formula & symmetry & system & theory & remark & result & experiment \\
\hline
Sn6H16O4P2 & P-1 & -0.75% biaxial strain in the (100) plane & r2SCAN+D3(BJ) & - & conduction-band effective mass 0.54 m0 & - \\
Na2CuSbS4 & Amm2 & +1.5% biaxial strain in the (001) plane & PBEsol+DMFT & - & calculated band gap 0.00 eV & - \\
Ca1 Cl4 Cu1 & I4/mcm & - & PBEsol & - & calculated band gap 0.00 eV & - \\
Al1 Ru4 Ti5 & P4/mmm & - & MACE-MPA-0 (machine-learned potential) & - & E_form -0.67 eV atom⁻¹ & - \\
InAl3AsSb3 & Amm2 & - & HSE06 & - & E_onset (α = 10 μm⁻¹) 2.417 eV; reflectance (589 nm) 33.70 %; RI at 589 nm 3.759; extinction coefficient k at 589 nm 0.166; RI at 193 nm 1.065; extinction coefficient k at 193 nm 2.569 & - \\
P1 Zn4 & Pm3̄m & - & PBEsol & - & D(E) averaged from about 0.2 eV below to about 0.2 eV above EF 0.368 states/eV per atom; c11 120.5 GPa; c12 13.54 GPa; c44 -10.25 GPa & - \\
SiH2F2 & C2/c & - & r2SCAN+D3(BJ) & - & E_form -1.66 eV atom⁻¹ & - \\
Ta2WVTe8 & P3m1 & -0.8% biaxial strain in the (0001) plane & rev-vdW-DF2 & doubtful & D(E) averaged from about 0.4 eV below to about 0.4 eV above EF 0.581 states/eV per atom; energy relative to the unstrained structure 1.459 meV per atom & - \\
Cs2 I6 Ru1 & Fm3̄m & with the lattice vectors of Rb₂RuI₆ & r²SCAN & - & magnetization M 0.22 Bohr magnetons per atom & - \\
Sn3 Ti2 & Fdd2 & - & PET-OMat-S (machine-learned potential) & - & atomic volume 21.8 Å^3/atom & - \\
cubic potassium hexafluoroaluminate & - & Immm starting geometry & PBEsol & - & E_form -3.18 eV atom⁻¹ & K3AlF6 (I41/a): formation enthalpy = -795 kcal/mol (298 K) \\
Cu3 S6 Tl1 & Cmmm & - & LDA & doubtful: it includes the strain energy of another functional's geometry & E_form -0.07 eV atom⁻¹ & - \\
Mo2 N3 Ti2 & I4/mmm & - & r²SCAN & - & E_form -1.22 eV atom⁻¹ & - \\
Ag1 Al1 S1 Te1 & P1 & P1-type order, 58% pairs of dissimilar atoms & PBEsol & - & conduction-band effective mass 0.17 m0 & - \\
B2 Ni2 Pd1 Ru1 & Fmm2 & - & HSE06 & - & calculated band gap 0.00 eV & - \\
barium dititanate & C2/m & 12 GPa & r²SCAN & - & atomic volume 11.8 Å^3/atom & BaTi2O5 (C2/m) at ambient pressure: volume = 12.68 Å³/atom (diffraction) \\